Calculated properties

When NbS2Cl2 (C2/m) is measured, the band gap is 1.89 eV (single crystal, 298 K, indirect, optical absorption). With HISS, we obtain for NbS2Cl2 [C2/m] (r2SCAN+rVV10 optimized structure) a calculated band gap of 2.83 eV.

When Gd2CuO4 (I4/mmm) is measured, the optical gap is 1.36 eV. With BLYP, we obtain for gadolinium cuprate [I4/mmm] a calculated band gap of 0.00 eV.

When NaBiO3 (R-3) is measured, the band gap is 2.53 eV. With r2SCAN0, we obtain for ilmenite-type sodium bismuthate(V) (r²SCAN-relaxed geometry) a calculated band gap of 3.59 eV.

Measurements on PdSe2 (Pbca) find a band gap of 0.4 eV (powder, resistivity). With LDA, we obtain for orthorhombic PdSe2 [Pbca] a calculated band gap of 0.00 eV.

In experiments on Na2In2GeS6 (Cc), the band gap is 3.17 eV (powder, 298 K, UV-vis diffuse reflectance). Calculations on Na2In2GeS6 [Cc] with optB88-vdW yield a calculated band gap of 2.09 eV.

As measured, CsCdInTe3 (C2/c) has a band gap of 1.78 eV (monoclinic). With PBE0, we obtain for CsCdInTe3 [C2/c] a calculated band gap of 2.70 eV.

When Zr3N4 (I-43d) is measured, the band gap is 1.6 eV (cubic Th3P4 type, direct; spectroscopy combined with theory, soft X-ray spectroscopy). With r²SCAN, we obtain for c-Zr3N4 [I-43d] a calculated band gap of 1.01 eV.

As measured, CuInTe2 (I-42d) has a band gap of 1.0 eV. Calculations on chalcopyrite copper indium telluride with vdW-DF-cx yield a calculated band gap of 0.00 eV.

With DD-RSH-CAM with spin-orbit coupling, we obtain for KV2O4(IO3)3 [Ima2] (r²SCAN-relaxed geometry) a calculated band gap of 3.97 eV.

In experiments on Hg3AsS4Br (P63mc), the band gap is 2.43 eV (optical absorption). With HSE06 with spin-orbit coupling, we obtain for Hg3AsS4Br [P6_3mc] (r²SCAN-relaxed geometry) a calculated band gap of 2.36 eV.

In experiments on LiGaSe2 (Pna21), the band gap is 3.57 eV. With revPBE, we obtain for LiGaSe2 [Pna21] a calculated band gap of 2.06 eV.

Experiment gives InP (F-43m) a band gap of 1.42 eV. Calculations on zinc blende indium(III) phosphide with BLYP yield a calculated band gap of 0.00 eV.

When Tl2S (R3) is measured, the band gap is 1.12 eV (anti-CdI2-type superstructure, optical absorption). Calculations on carlinite (thallous sulfide) (r2SCAN+rVV10 optimized structure) with G0W0@r2SCAN, plus r2SCAN's shift by spin-orbit coupling yield a calculated band gap of 1.43 eV.

Calculations on goslarite (ZnSO4·7H2O) with GGA-PBE yield a calculated band gap of 4.79 eV.

When NiO (Fm-3m) is measured, the band gap is 3.6 eV. With CAM-B3LYP, we obtain for NiO [Fm-3m] (on the r2SCAN+U structure) a calculated band gap of 7.66 eV.

Measurements on TiS3 (P21/m) find a band gap of 1.0 eV. Calculations on titanium trisulfide [P2_1/m] (r2SCAN+rVV10 optimized structure) with mBJ yield a calculated band gap of 0.75 eV.